Computed values

Measurements on GeO2 (P42/mnm) find an electronic permittivity of 4.4 (along c). rutile germanium dioxide (P42/mnm) was studied in r2SCAN meta-GGA, where its clamped-ion dielectric permittivity ε(∞) equals 4.05, its frequency of the lowest-lying optic mode at the zone centre equals 172 cm⁻¹, its highest Γ-point phonon frequency including LO–TO splitting equals 843 cm⁻¹ and its average polar-mode frequency ⟨ω⟩ equals 349 cm⁻¹. Experiment gives AgCl (Fm-3m) a refractive index of 2 (infrared). Within r2SCAN, of the electrons alone, rock-salt silver chloride is found to have a n of 2.127 and a birefringence of 0.000. tetragonal K2BeTiO4 (I-4) was studied in r2SCAN meta-GGA, where its theoretical band gap equals 5.03 eV. Within DFT (PBEsol), cubic niobium monotelluride (NbTe) (Fm-3m) is found to have a formation energy of 0.35 eV atom⁻¹. Within r2SCAN meta-GGA, K2MgBr4 (I4/mmm) is found to have a clamped-ion dielectric permittivity ε(∞) of 2.75. Within r2SCAN meta-GGA, tetragonal CaCdIn2 (P4/mmm) is found to have a net spin moment of 0.00 μB/atom. Within r2SCAN meta-GGA, hexagonal Zr6RuSb2 (P-62m) is found to have an electrical resistivity due to phonon scattering at 300 K in the direction of highest conductivity, calculated with r²SCAN of 61.17 μΩ cm, a resistivity ratio of the least conductive to the most conductive direction at the r2SCAN level of 4.06, an electrical resistivity due to phonon scattering at 77 K, calculated with Ziman's formula and the r2SCAN functional of 23.70 μΩ cm, a temperature coefficient of resistivity (TCR) due to electron-phonon scattering at 300 K, calculated with r2SCAN of 0.349 % per K, a Drude relaxation time at 300 K (r2SCAN) of 4.5 fs and a r2SCAN plasma frequency of 2.99 eV. hexagonal MnNiP (P-62m) was studied in r2SCAN meta-GGA, where its √⟨v_F²⟩ equals 2.50 10⁵ m/s. Within r2SCAN meta-GGA, orthorhombic Na2RuONCl5 (Pmn21) is found to have a net spin moment of 0.00 μB/atom. Li3FeMoO5 (P-1) was studied in r2SCAN+U, where its formation energy equals -2.06 eV atom⁻¹. Within r2SCAN meta-GGA, monoclinic LiZnBO3 (C2/c) is found to have an electron effective mass of 0.53 m0. orthorhombic LiZn2BO4 (Pmc21) was studied in r2SCAN, averaged at 300 K, where its ⟨mh*⟩ equals 2.85 m0. As measured, CuFeS2 (I-42d) has an ordered moment of 3.8 μB (chalcopyrite, for Fe). tetragonal copper iron sulfide (CuFeS2) (I-42d) was studied in HSE06 hybrid DFT, where its max. atomic moment equals 3.70 μB and its μ_0M_s equals 0.00 T. Within anisotropic Eliashberg theory in PBEsol, tetragonal CaIr2Si2 (I4/mmm) is found to have an anisotropic Eliashberg Tc of 0.0 K. D022 VNi3 was studied in phonons alone in PBEsol, at 300 K, where its electron mean free path at 300 K equals 9.2 nm. Within r2SCAN meta-GGA, hexagonal SrZnGe (P63/mmc) is found to have a V/N of 24.4 A^3/atom. Within DFT (PBE), orthorhombic ZrBeB4 (Cmmm) is found to have a V/N of 8.7 A^3/atom. rhombohedral SiBCP (R3m) was studied in r2SCAN meta-GGA, where its V/N equals 11.0 A^3/atom. trigonal LiMgGa (P-3m1) was studied in r2SCAN meta-GGA, where its solar absorptance αs (flat surface) equals 25 %, its Q_LSP (−ε′/ε″) at 300 nm equals 2.45, its power reflection coefficient at 300 nm equals 80 % and its visible light transmittance of a film 10 nm thick equals 15 %. Ga2S3 (Cmc21) was studied in r2SCAN+rVV10, where its net spin moment equals 0.00 μB/atom. KSrP (P-62m) was studied in HSE06 hybrid DFT, where its theoretical smallest valence-to-conduction band separation at the same k-point equals 1.49 eV. rhombohedral LiPt2Cu (R-3m) was studied in r2SCAN meta-GGA, where its net spin moment equals 0.00 μB/atom. Within r2SCAN+rVV10, monoclinic HfSiTe4 (C2/m) is found to have a formation energy of -0.48 eV atom⁻¹. SrCaSn (Pnma) (temperature: 600, doping: 18) was studied in a constant relaxation time in r2SCAN with spin-orbit coupling, where its thermoelectric power from the band structure alone at an electron density of 10¹⁸ cm⁻³ and 600 K equals -454 μV K⁻¹ and its thermopower at 600 K for hole doping of 10¹⁸ cm⁻³ within the constant scattering time approximation equals 420 μV K⁻¹.